## AlTaO4 (space group No. 65), at 3 GPa
PBEsol results
theoretical minimum direct energy gap: 1.866 eV

## NbOI2 (space group No. 5), -1% uniaxial strain along [001]
PBE+D3(BJ) results
first-shell Nb bond distance (max.): 2.041 Å
mean transverse strain ε_trans: 0.275 %

## ordered WZrS1.5Se2.5 (space group No. 156)
GFN1-xTB (tight binding) results
remark: doubtful: it relaxed to a cell whose proportions differ from the given one's by over 8%
compression modulus: 53 GPa

## Al2O3 (space group No. 160)
PBEsol results
volume per atom: 9.1 Å³ per atom
lab value: Al2O3 (R-3c): volume = 8.49 Å³/atom (diffraction)

## Mg2CdZn3O6 (space group No. 156), -1% biaxial strain in the (11-20) plane
PBE results
average electron effective mass: 0.22 m_e

## 4H-SiC, at 10 GPa
PBE results
volume per atom: 10.1 Å³ per atom
lab value: SiC (R3m) at ambient pressure: volume = 10.36 Å³/atom (diffraction)

## Cd3Ga2SnO8 (space group No. 8), +1.2% biaxial strain in the (001) plane
LDA results
remark: doubtful
direction-averaged hole mass mh (harmonic mean): 1.841 m_e

## alpha-Na2MoO4, +1% uniaxial strain along [001], other dimensions held
PBEsol results
remark: without LO-TO splitting
highest optical phonon frequency at Γ: 893 1/cm
lab value: unstrained Na2MoO4 (cubic spinel, Fd-3m): highest zone-centre phonon = 888 cm⁻¹ (powder, 300 K, Raman spectroscopy)